{"compound": "ZrN", "space_group": "P63/mmc", "system": "+0.5% uniaxial strain along [0001]", "experimental value": "unstrained ZrN (Fm-3m): volume = 11.99 Å³/atom (diffraction)", "method": "rev-vdW-DF2", "volume [Å³ per atom]": 12.2}
{"compound": "alpha-lead monoxide", "experimental value": "volume = 19.83 Å³/atom (295 K, diffraction)", "method": "PBE+D3(BJ)", "volume [Å³ per atom]": 20.2}